First-principles data

When CaMn4Al8 in #139 is calculated with r²SCAN, the largest local moment is 3.09 Bohr magnetons, the volume magnetization μ0M is 0.00 T, the absolute spin polarisation at the Fermi level is 0.0 % and the energy of the lowest non-ferromagnetic order relative to the ferromagnetic state is -18 meV per magnetic atom. We ran r2SCAN+rVV10 on Au2O(CO3) in #2 and found that its net magnetic moment μ is 0.0 μ_B/atom. When Li2MgTa2O7 in #8 is calculated with r²SCAN, the enthalpy of formation is -2.9 eV per atom. When Li9Sn in #88 is calculated with r²SCAN, the density is 1.56 g/cm³, the cohesive energy (E_coh) is 1.94 eV per atom and the DOS at the Fermi level is 0.26 per eV per atom. Experimentally, GdMg3 (Fm-3m) has a volume of 24.41 Å³/atom (diffraction). When GdMg3 in #225 is calculated with r2SCAN+rVV10, the volume is 24 A^3/atom. When CrBe4Al in #156 is calculated with GGA-PBEsol (remark: the magnetic order is undecided), the largest local moment is 1.82 Bohr magnetons, the volume magnetization μ0M is 0.17 T and the absolute spin polarisation at the Fermi level is 49 %. When Sr2InIrO6 in P21/c is calculated with r²SCAN, the net magnetic moment μ is 0.0 μ_B/atom. When Ag3CuF5 in #127 is calculated with r²SCAN, the density is 6.55 g/cm³ and the cohesive energy (E_coh) is 3.24 eV per atom. We ran PBEsol, harmonic on Li4Ba3Cu2S6 in #139 (element: Cu) and found that its lowest Γ-point optical phonon frequency (PBEsol, negative if imaginary) is 39 cm⁻¹, its PBEsol maximum zone-center phonon frequency without the nonanalytic term is 478 cm⁻¹, its min ωph(q) over cell-doubling q (PBEsol, < 0 if imaginary) is 20 cm⁻¹, its most negative imaginary-mode wavenumber calculated with the PBEsol functional (0 if none) is 0 cm⁻¹, its maximum phonon frequency (PBEsol) is 486 cm⁻¹ and its PBEsol mean phonon frequency ⟨ω⟩ is 211 cm⁻¹. When Tl2CdGeTe4 in #121 is calculated with HSE, the calculated smallest direct band-gap energy Eg,dir is 0.98 eV. We ran GGA-PBE on YCo4B4 in #137 and found that its volume is 10 A^3/atom. When Sr2MnRuO6 in I4/m is calculated with r²SCAN, the volume is 12 A^3/atom. When MgCdI4 in #166 is calculated with vdW-DF3-opt2, the net magnetic moment μ is 0.0 μ_B/atom. We ran r²SCAN on Sr4MnO6 in #139 and found that its enthalpy of formation is -2.8 eV per atom. When Cs4Tl3Ni2F11 in #139 is calculated with r2SCAN+U, the largest local moment is 1.73 Bohr magnetons, the volume magnetization μ0M is 0.00 T and the energy of the lowest non-ferromagnetic order relative to the ferromagnetic state is -47 meV per magnetic atom. When NiTeS in #12 is calculated with r²SCAN, the density is 6.21 g/cm³, the E_compound − E_competing phases is 70 meV per atom, the cohesive energy (E_coh) is 3.56 eV per atom and the DOS at the Fermi level is 0.47 per eV per atom. When Er4Rh7Sn6 in #229 is calculated with GGA-PBE, the enthalpy of formation is -0.8 eV per atom. We ran r²SCAN on Ca2BN2(N3) in R-3m and found that its electronic dielectric constant is 3.23, its lowest optical phonon frequency ω_opt(Γ) is 41 cm⁻¹ and its top of the phonon spectrum at Γ with the LO–TO correction applied is 2247 cm⁻¹. Experiment gives Ti2TlC (P63/mmc) a density of 8.63 g/cm³ (theoretical density from lattice parameters). When Ti2TlC MAX phase is calculated with r2SCAN+rVV10, the density is 8.57 g/cm³, the E_compound − E_competing phases is -46 meV per atom, the cohesive energy (E_coh) is 5.69 eV per atom and the DOS at the Fermi level is 0.28 per eV per atom. When AuPO3 in Cc is calculated with HSE, the enthalpy of formation is -1.5 eV per atom. When BaAlSiN3 in #9 is calculated with r²SCAN, the calculated smallest direct band-gap energy Eg,dir is 3.68 eV. When Li2CaSiO4 in I-42m is calculated with r2SCANh, the calculated Eg is 7.2 eV. We ran r²SCAN on AcPtGe in #109 and found that its density is 11.11 g/cm³, its E_compound − E_competing phases is -67 meV per atom, its cohesive energy (E_coh) is 5.53 eV per atom and its DOS at the Fermi level is 0.57 per eV per atom. In experiments on CoO2H (R-3m), the density is 4.931 g/cm³ (heterogenite, calculated from X-ray cell). When CoO2H in R-3m is calculated with r²SCAN, the density is 5.05 g/cm³, the E_compound − E_competing phases is -22 meV per atom and the cohesive energy (E_coh) is 4.43 eV per atom. We ran r²SCAN on Na2Au in #140 and found that its net magnetic moment μ is 0.0 μ_B/atom. When Zr2BrCl3 in #62 is calculated with r²SCAN, the r2SCAN high-frequency relative permittivity is 8.78. When CuCdPS4 in #33 is calculated with r²SCAN, the enthalpy of formation is -0.4 eV per atom. We ran r²SCAN on BaZn2SnSb in #129 and found that its incompressibility is 49 GPa. When Cs7V2I5Br6 in C2/m is calculated with r2SCAN+U, the net magnetic moment μ is 0.0 μ_B/atom. When ThHBr in R-3m is calculated with r2SCAN+rVV10, the volume is 21 A^3/atom. We ran r²SCAN on Na3BO3 (trisodium orthoborate) in #189 and found that its net magnetic moment μ is 0.0 μ_B/atom. When GaOs2O6 in P42/mnm is calculated with GGA-PBEsol, the density is 9.65 g/cm³ and the DOS at the Fermi level is 0.79 per eV per atom.